Simulation summary

Formula & Symmetry & System & Functional & Result & measured \\
\hline
HfZrMo2O10 & P-1 & - & DD-RSH-CAM & calculated direct gap E$_g$,dir 5.248 eV & - \\
rhombohedral In$_2$Al$_5$P$_6$As & R3m & - & HSE06 hybrid DFT & calculated direct gap E$_g$,dir 2.783 eV & - \\
monoclinic AgAuCl$_4$ & C2/m & +4.5% uniaxial strain along [001] & r2SCANh & calculated direct gap E$_g$,dir 1.868 eV & - \\
NiPS3 & C2/m & +2% uniaxial strain along [100] & HSEsol & calculated direct gap E$_g$,dir 2.823 eV; largest atomic spin magnetic moment 1.481 Bohr magnetons & unstrained NiPS3 (monoclinic layered honeycomb, C2/m): ordered moment = 1.05 μB (for Ni, quoted from earlier experiment); unstrained NiPS3 (monoclinic layered, C2/m): band gap = 1.8 eV (single crystal, spectroscopic ellipsometry) \\
trigonal Zn$_6$STe$_5$ & P3m1 & +3% biaxial strain in the (10-10) plane & GW (G₀W₀@PBEsol) & calculated direct gap E$_g$,dir 1.022 eV & - \\
tetragonal ordered Ba$_{0.5}$Sr$_{0.5}$TiSn$_2$O$_6$ & I4mm & +2% biaxial strain in the (001) plane, other dimensions held & GW (G₀W₀@HSE06) & calculated direct gap E$_g$,dir 3.497 eV & - \\
orthorhombic ordered PbS$_{0.2}$Te$_{0.4}$Se$_{0.4}$ & Imm2 & +1% uniaxial strain along [010] & HSE06 hybrid DFT & calculated direct gap E$_g$,dir 0.818 eV & - \\
Na2LiMoO3F3 & R3 & - & TASK & calculated direct gap E$_g$,dir 5.215 eV & - \\
Ag2AlBSe4 & I-4 & - & r2SCAN+D3(BJ) & calculated direct gap E$_g$,dir 1.861 eV & - \\
orthorhombic C$_{10}$H$_4$F$_2$O$_2$Te & Pnma & - & r2SCAN+D3(BJ) & calculated direct gap E$_g$,dir 2.909 eV & - \\
monoclinic C$_8$H$_6$Te$_2$ & P2$_1$/c & at 0.5 GPa & rVV10 & calculated direct gap E$_g$,dir 1.654 eV & - \\
rhombohedral CoRh$_3$Sb$_4$S$_4$ & R3 & - & HSE06 hybrid DFT & calculated direct gap E$_g$,dir 1.840 eV; harmonic mean of the directional hole effective masses 0.355 m_0 & - \\